2H-TaS2 (-1.5% uniaxial strain parallel to [11-20]) was studied in BEEF-vdW (remark: without LO-TO splitting), where its ω_max(Γ) equals 387 cm^-1. Experimentally, unstrained TaS2 (2H, P63/mmc) has a highest zone-centre phonon of 404 cm⁻¹ (single crystal, 300 K, Raman spectroscopy).

SiGe3 in R-3m was studied in MACE-MPA-0 (machine-learned potential), where its E_form equals 0.01 eV/atom.

Within HSE, Pt2ZrGe3 in Pm is found to have a density of electronic states g(E) within roughly 0.2 eV on either side of the Fermi level of 0.402 states/eV per atom.

Within r²SCAN, Zn2Ni3CoSc6 in I4mm is found to have a density of electronic states g(E) within roughly 0.4 eV on either side of the Fermi level of 0.636 states/eV per atom.

Within GGA-PBEsol, Na2HgBi in Cmcm is found to have a mean atomic volume of 27.9 Å3/atom.

Pb3Se2Te in C2/c was studied in GGA-PBEsol, where its lowest q = 0 optical phonon frequency ν_opt (minus sign if imaginary) equals 25.13 cm^-1.

Within SCAN, C54 TiGe2 in Fddd (-1% uniaxial strain along [001]) is found to have a mean atomic volume of 15.6 Å3/atom. As measured, unstrained TiGe2 (Fddd) has a volume of 15.97 Å³/atom (diffraction).

SnOs2Ti in Fm-3m was studied in LDA, where its E_form equals -0.28 eV/atom.

Within HSE, B19 MoRh in Pmma (+3% shear strain between [100] and [001]) (remark: without LO-TO splitting) is found to have an ω_max(Γ) of 242 cm^-1.

AlGa3BSb5 in R3m was studied in r²SCAN, where its density of electronic states g(E) within roughly 0.2 eV on either side of the Fermi level equals 0.030 states/eV per atom.

Within GGA-PBEsol, RuWN2 in P3m1 is found to have a bulk resistivity × MFP, directional mean of 9.689 10⁻¹⁶ Ω m², a basal-plane ρλ of 9.910 10⁻¹⁶ Ω m², a product of resistivity and electron mean free path along the c direction of 9.277 10⁻¹⁶ Ω m², a ν_H of 0.367, a polycrystalline longitudinal sound velocity of 5.909 km s⁻¹ and a transverse elastic wave velocity in the polycrystal of 2.712 km s⁻¹.

Within SevenNet-l3i5 (machine-learned potential), AlIn2NAs2 in P3m1 is found to have an E_form of -0.17 eV/atom.

AlAu3 in Immm was studied in OFR2, where its density of electronic states g(E) within roughly 0.2 eV on either side of the Fermi level equals 0.222 states/eV per atom and its average electron speed at the Fermi level equals 9.804 10⁵ m/s.

Within G0W0+BSE, BaMg2Bi2O8 in R-3 is found to have an E_B of the lowest-lying direct exciton of 0.660 eV, a photon energy of the first optically allowed exciton resonance of 2.625 eV and a 589 nm refractive index with excitonic contributions included of 2.165.

Within r²SCAN+SOC, InY2 in P63/mmc (-1.2% uniaxial strain parallel to [1-100]) is found to have a mean atomic volume of 28.3 Å3/atom. Experimentally, unstrained InY2 (P63/mmc) has a volume of 28.26 Å³/atom (diffraction).

Ge6SiC in R3m (+1% uniaxial strain parallel to [0001]) was studied in r²SCAN+rVV10, where its mean atomic volume equals 19.7 Å3/atom.